Computed values

DFT (r2SCAN) gives MoNb₃Ta₄ (#123) a D_calc of 12.91 g/cm3, a mean nearest-neighbour distance of 2.825 Å, a cell parameter a of 3.273 Å, a c of 13.19 Å and a mean first-shell distance ⟨R⟩ for the Ta site of 2.957 Å.

hybrid DFT (HSE06) predicts that MgO₆Sn₂Zn (#146) has a D_calc of 6.198 g/cm3, a mean nearest-neighbour distance of 2.032 Å, a cell parameter a of 5.273 Å, a c of 14.13 Å and a mean bond length between the Mg site and its 6 nearest neighbours of 2.127 Å.

DFT (r2SCAN) predicts that AuCuGaMg (#216) has a D_calc of 9.559 g/cm3, a mean nearest-neighbour distance of 2.714 Å, a cell parameter a of 6.269 Å and a mean bond length between the Au site and its 8 nearest neighbours of 2.714 Å.

Experimentally, AsNaSn (P63mc) has a = 4.015, c = 11.766 Å (single crystal, 300 K, single-crystal X-ray diffraction). r²SCAN+D3(BJ) gives AsNaSn (#186) a D_calc of 4.520 g/cm3, a mean nearest-neighbour distance of 2.795 Å, a cell parameter a of 4.010 Å, a c of 11.43 Å and a mean bond length between the As site and its 3 nearest neighbours of 2.691 Å.

DFT (PBEsol) gives Sc3PtIn2 (P4/mmm) a D_calc of 7.650 g/cm3, a mean nearest-neighbour distance of 2.934 Å, a cell parameter a of 3.316 Å, a c of 11.05 Å and a mean bond length between the Pt site and its 8 nearest neighbours of 2.814 Å.

DFT (r2SCAN) gives Al₃YZn₂ (#191) a D_calc of 4.649 g/cm3, a mean nearest-neighbour distance of 2.695 Å, a cell parameter a of 5.478 Å, a c of 4.131 Å and a mean bond length between the Zn site and its 6 nearest neighbours of 2.601 Å.

DFT (r2SCAN) gives Mo₂NbRhTa₂ (#139) a D_calc of 12.62 g/cm3, a mean nearest-neighbour distance of 2.750 Å, a cell parameter a of 4.551 Å, a c of 19.05 Å, an average distance from Ta to its 14 nearest neighbors of 2.962 Å and an average distance from Nb to its 14 nearest neighbors of 2.953 Å.

In experiments on AlSb (F-43m), the density is 4.26 g/cm³ (300 K). DFT (r2SCAN) predicts that AlSb (#194) has a D_calc of 5.287 g/cm3, a mean nearest-neighbour distance of 2.860 Å, a cell parameter a of 4.112 Å, a c of 6.382 Å and a mean bond length between the Sb site and its 6 nearest neighbours of 2.860 Å.

DFT (r2SCAN) gives LaPd4Zn (F-43m) a D_calc of 9.605 g/cm3, a mean nearest-neighbour distance of 2.822 Å, a cell parameter a of 7.581 Å and a mean bond length between the Pd site and its 6 nearest neighbours of 2.680 Å.

DFT (r2SCAN) predicts that I₂Mg₂SSb₂Se₃ (#8) has a D_calc of 4.891 g/cm3, a mean nearest-neighbour distance of 2.656 Å, a cell parameter a of 13.56 Å, a cell parameter along the b axis of 4.037 Å, a c of 10.12 Å and a conventional-cell β of 92.57 °.

DFT (r2SCAN) gives AsCMgSc₂ (#123) a D_calc of 3.969 g/cm3, a mean nearest-neighbour distance of 2.349 Å, a cell parameter a of 4.477 Å, a c of 4.199 Å and a mean bond length between the As site and its 12 nearest neighbours of 3.101 Å.

DFT (r2SCAN) predicts that LaTiC (Pmmn) has a D_calc of 5.247 g/cm3, a mean nearest-neighbour distance of 2.280 Å, a cell parameter a of 3.403 Å, a cell parameter along the b axis of 4.251 Å, a c of 8.697 Å and a mean bond length between the Ti site and its 4 nearest neighbours of 2.145 Å.

DFT (r2SCAN) gives AsGa₃P₂ (#119) a D_calc of 4.554 g/cm3, a mean nearest-neighbour distance of 2.381 Å, a cell parameter a of 3.905 Å, a c of 16.55 Å and a mean bond length between the Ga site and its 4 nearest neighbours of 2.391 Å.

DFT (r2SCAN) gives GaNbRu₃Ti (#38) a D_calc of 9.764 g/cm3, a mean nearest-neighbour distance of 2.636 Å, a cell parameter a of 3.118 Å, a cell parameter along the b axis of 4.313 Å, a c of 12.99 Å and a mean bond length between the Ga site and its 14 nearest neighbours of 2.834 Å.

DFT (PBEsol) gives PtReTi₂ (#123) a D_calc of 13.31 g/cm3, a mean nearest-neighbour distance of 2.686 Å, a cell parameter a of 4.299 Å, a c of 3.220 Å and a mean bond length between the Re site and its 12 nearest neighbours of 2.804 Å.

hybrid DFT (HSE06) gives N₄Na₂TiW (#82) a D_calc of 4.693 g/cm3, a mean nearest-neighbour distance of 2.018 Å, a cell parameter a of 5.258 Å, a c of 8.541 Å and an average distance from Na to its 4 nearest neighbors of 2.485 Å.

DFT (r2SCAN) gives RbK3N4F2 (Cm) a D_calc of 2.581 g/cm3, a mean nearest-neighbour distance of 2.077 Å, a cell parameter a of 14.20 Å, a cell parameter along the b axis of 3.831 Å, a c of 7.049 Å and a conventional-cell β of 94.91 °.

DFT (r2SCAN) predicts that Ag₂C₆CuK₃ (#12) has a D_calc of 2.774 g/cm3, a mean nearest-neighbour distance of 1.873 Å, a cell parameter a of 11.96 Å, a cell parameter along the b axis of 6.016 Å, a c of 7.929 Å and a conventional-cell β of 100.4 °.

DFT (r2SCAN) gives In₃NiSe₆V₂ (#189) a D_calc of 6.001 g/cm3, a mean nearest-neighbour distance of 2.592 Å, a cell parameter a of 5.929 Å, a c of 8.897 Å, an average distance from V to its 6 nearest neighbors of 2.491 Å and an average distance from Ni to its 6 nearest neighbors of 2.470 Å.

rVV10 predicts that F₆GaSnTl (#143) has a D_calc of 5.735 g/cm3, a mean nearest-neighbour distance of 2.065 Å, a cell parameter a of 5.785 Å and a mean bond length between the Tl site and its 6 nearest neighbours of 2.788 Å.

DFT (r2SCAN) gives Hf₂TaZr (#225) a D_calc of 12.44 g/cm3, a mean nearest-neighbour distance of 3.010 Å, a cell parameter a of 6.952 Å and a mean bond length between the Hf site and its 8 nearest neighbours of 3.010 Å.

DFT (r2SCAN) predicts that As₄Ga₂InSb (#25) has a D_calc of 5.204 g/cm3, a mean nearest-neighbour distance of 2.560 Å, a cell parameter a of 4.148 Å, a cell parameter along the b axis of 4.169 Å, a c of 12.47 Å and a mean bond length between the Sb site and its 4 nearest neighbours of 2.810 Å.

DFT (r2SCAN) gives Ca₂O₃Sr (#164) a D_calc of 3.985 g/cm3, a mean nearest-neighbour distance of 2.450 Å, a cell parameter a of 3.484 Å, a c of 8.556 Å and a mean bond length between the Ca site and its 6 nearest neighbours of 2.433 Å.

DFT (r2SCAN) predicts that TiNb3Al4 (Pm) has a D_calc of 5.442 g/cm3, a mean nearest-neighbour distance of 2.739 Å, a cell parameter a of 5.237 Å, a cell parameter along the b axis of 4.607 Å, a c of 5.496 Å and a conventional-cell β of 90.09 °.

hybrid DFT (HSE06) gives BiSbS3 (P21/m) a D_calc of 5.317 g/cm3, a mean nearest-neighbour distance of 2.559 Å, a cell parameter a of 6.139 Å, a cell parameter along the b axis of 3.927 Å, a c of 11.21 Å and a conventional-cell β of 99.36 °.

DFT (r2SCAN) predicts that AgAs (#164) has a D_calc of 6.860 g/cm3, a mean nearest-neighbour distance of 2.451 Å, a cell parameter a of 4.225 Å, a c of 5.723 Å and a mean bond length between the Ag site and its 3 nearest neighbours of 2.606 Å.

DFT (r2SCAN) predicts that GeSiTa (#123) has a D_calc of 10.20 g/cm3, a mean nearest-neighbour distance of 2.708 Å, a cell parameter a of 3.325 Å, a c of 8.300 Å and a mean bond length between the Ta site and its 10 nearest neighbours of 2.734 Å.

DFT (r2SCAN) predicts that Cl₆CsMgRh (#149) has a D_calc of 2.892 g/cm3, a mean nearest-neighbour distance of 2.496 Å, a cell parameter a of 6.286 Å, a c of 7.935 Å and a mean bond length between the Cs site and its 6 nearest neighbours of 3.463 Å.

DFT (r2SCAN) gives Ir₂Si₂W (#164) a D_calc of 14.02 g/cm3, a mean nearest-neighbour distance of 2.450 Å, a cell parameter a of 4.079 Å, a c of 5.132 Å and a mean bond length between the W site and its 6 nearest neighbours of 2.596 Å.

hybrid DFT (HSE06) gives F₆FeLi (#149) a D_calc of 3.184 g/cm3, a mean nearest-neighbour distance of 1.788 Å, a cell parameter a of 4.848 Å, a c of 4.530 Å and a mean bond length between the Fe site and its 6 nearest neighbours of 1.742 Å.

DFT (r2SCAN) predicts that NbSi3CGe3 (Pmm2) has a D_calc of 4.460 g/cm3, a mean nearest-neighbour distance of 2.175 Å, a cell parameter a of 3.809 Å, a cell parameter along the b axis of 7.295 Å, a c of 5.454 Å and a mean bond length between the Nb site and its 2 nearest neighbours of 2.125 Å.

DFT (r2SCAN) gives Hf2Mo (C2/m) a D_calc of 12.66 g/cm3, a mean nearest-neighbour distance of 2.836 Å, a cell parameter a of 4.776 Å, a cell parameter along the b axis of 4.777 Å, a c of 5.728 Å and a conventional-cell β of 114.6 °.